Computed values

Within GGA-PBEsol, GaAlN2 (R-3m) (at 12 GPa) is found to have an effective mass of electrons of 0.34 mₑ.
Within vdW-DF-cx, ordered In0.5Ga0.5Se (#186) is found to have an effective mass of electrons of 0.08 mₑ.
Within mBJ, ordered PbS0.375Se0.625 (#6) (+0.8% biaxial strain parallel to (001)) (remark: doubtful) is found to have an effective mass of electrons of 0.23 mₑ.
Within rSCAN, SnGeSi2O8 (Imm2) (+1.5% uniaxial strain along [010], other dimensions held) is found to have an effective mass of electrons of 0.32 mₑ.
Within GGA-PBEsol, ScCu2InO4 (#12) (+3% strain along [001], no Poisson relaxation) is found to have an effective mass of electrons of 0.51 mₑ.
Ca2TiSnO6 (#123) was studied in LDA (remark: doubtful), where its effective mass of electrons equals 0.63 mₑ.
Within r²SCAN, a free-standing 2D crystal of ordered GeS1.5Se0.5 (remark: doubtful) is found to have an effective mass of electrons of 0.28 mₑ.
Within PBE+D3(BJ), ordered HfS0.5Se1.5 (#156) (remark: doubtful: the gap is so narrow that the bands may be inverted) is found to have an effective mass of electrons of 0.44 mₑ.
KScSn2O6 (#38) was studied in GGA-PBE, where its effective mass of electrons equals 0.22 mₑ.
Al2AsSb (R3m) (-0.8% biaxial strain in the (0001) plane) was studied in PBE+D3, where its effective mass of electrons equals 0.09 mₑ.
Na2TaNbO6 (#6) was studied in BLYP, where its effective mass of electrons equals 0.47 mₑ.
CdZn2S3 (#156) (-3.6% strain along [1-100], no Poisson relaxation) was studied in GGA-PBE, where its effective mass of electrons equals 0.16 mₑ.
MgSnZn2O4 (C2/m) was studied in revPBE+U, where its effective mass of electrons equals 0.69 mₑ.
BaSrHf2O6 (P4/mmm) (-1% uniaxial strain along [001]) was studied in r²SCAN, where its effective mass of electrons equals 0.48 mₑ.
Within r²SCAN, GaAlAs2 (Cm) is found to have an effective mass of electrons of 0.11 mₑ.
Within PBE+D4, ordered Al0.5Ga0.5P (#156) (-2% biaxial strain parallel to (0001)) is found to have an effective mass of electrons of 0.29 mₑ.
cubic SrTiO3 was studied in GGA-PBEsol, where its effective mass of electrons equals 0.55 mₑ. Experiment gives it an electron mass of 1.5 mₑ (a cyclotron mass, at a low temperature, by quantum oscillations, on electron-doped single crystals).
Within GFN1-xTB (tight binding), WMoS2Se2 (#6) (-4.5% biaxial strain parallel to (001), zero out-of-plane strain) (remark: doubtful) is found to have an effective mass of electrons of 0.53 mₑ.
TiSi3C4 (#156) (-3% strain applied along the [11-20] axis) was studied in LDA, where its effective mass of electrons equals 0.45 mₑ.
Within GGA-PBEsol, Cd7S5Se2 (#160) (-1% strain applied along the [1-100] axis) is found to have an effective mass of electrons of 0.09 mₑ.
Within rev-vdW-DF2, InGa5N6 (#146) is found to have an effective mass of electrons of 0.11 mₑ.
Within MS2, Mg2SiO4 (#227) is found to have an effective mass of electrons of 0.38 mₑ.
Hg6Si2O7 (C2/m) (-1% uniaxial strain along [010]) was studied in GGA-PBEsol, where its effective mass of electrons equals 0.43 mₑ.
Within GGA-PBEsol, Sr2TiZrO6 (#123) (in the Sr2HfZrO6 lattice) (remark: doubtful) is found to have an effective mass of electrons of 0.69 mₑ.
Within RPBE+D3, MgZnSn2O6 (R3) (+1.5% biaxial strain in the (0001) plane) is found to have an effective mass of electrons of 0.24 mₑ.
Within GLLB-SC, CsCu2Cl3 (#63) is found to have an effective mass of electrons of 0.50 mₑ.
Ba2CaTi3O9 (#164) was studied in r²SCAN+rVV10, where its effective mass of electrons equals 0.61 mₑ.
Within r²SCAN+D3(BJ), Cd3Br4Cl2 (#2) (-3.6% biaxial strain parallel to (100), zero out-of-plane strain) is found to have an effective mass of electrons of 0.30 mₑ.
Cd2SnGeO6 (#146) was studied in GGA-PBE, where its effective mass of electrons equals 0.16 mₑ.
Within GGA-PBEsol, TiSiC2 (#156) (under 12 GPa pressure) is found to have an effective mass of electrons of 0.87 mₑ.
ordered In0.625Al0.375N (#12) (+1% biaxial strain parallel to (010), zero out-of-plane strain) was studied in r²SCAN, where its effective mass of electrons equals 0.16 mₑ.
defect chalcopyrite ZnGa2Se4 was studied in optB88-vdW, where its effective mass of electrons equals 0.12 mₑ.